Tl3CoCl5 (I4/mcm): theory against experiment

### Volume
| source | value | notes |
|---|---|---|
| r²SCAN+U | 28.41 Å³/atom | calculated |
| DFT (PBE) | 30.04 Å³/atom | calculated |
| r²SCAN+U+rVV10 | 27.23 Å³/atom | calculated |
| lab | 28.62 Å³/atom | diffraction |

### Lattice constant c
| source | value | notes |
|---|---|---|
| r2SCAN meta-GGA | 14.49 Å | calculated |
| lab | 14.497 Å | diffraction |
| lab | 14.5 Å | Cs3CoCl5 type, powder, X-ray diffraction |

### Lattice constant a
| source | value | notes |
|---|---|---|
| r2SCAN meta-GGA | 8.379 Å | calculated |
| lab | 8.431 Å | Cs3CoCl5 type, powder, X-ray diffraction |